Calculated properties

| Crystal | Space group | Case | Functional | V/N [Å3/atom] | observed |
|---|---|---|---|---|---|
| In2Ga8As5Sb5 | Cm | -1% biaxial strain in the (001) plane | GGA-PBEsol | 26.4 | - |
| WP | P-6m2 | 2.5 GPa | DFT-LDA | 14.0 | WP (Pnma) at ambient pressure: volume = 14.39 Å³/atom (diffraction) |